Calculated properties

Formula  Space group  experiment  Functional  Result
Ba$_2$InO$_3$F (1 0 0) surface  P4/nmm  -  r2SCAN+rVV10  semilocal ionisation energy 3.83 eV; semilocal electron affinity 0.98 eV
CuAu-I ordered InGaAs2  P-4m2  -  HSE06 hybrid DFT  net moment 0.0 μB per atom
SrB4O7  Pmn21  optical gap = 10.33 eV (orthorhombic Pmn21, optical absorption edge)  HSE06 hybrid DFT  calculated band gap 9.2 eV
ScTiSb (scandium titanium antimonide)  P4/nmm  -  r2SCAN+rVV10  elongation of the equilibrium shape 1; flatness of the equilibrium shape 1.206; share of the equilibrium shape on its main form of face 48 %; mean surface energy of the equilibrium shape 1.35 J/m²; formation energy of a 5 nm particle -0.603 eV per atom; sphericity of the equilibrium shape 0.92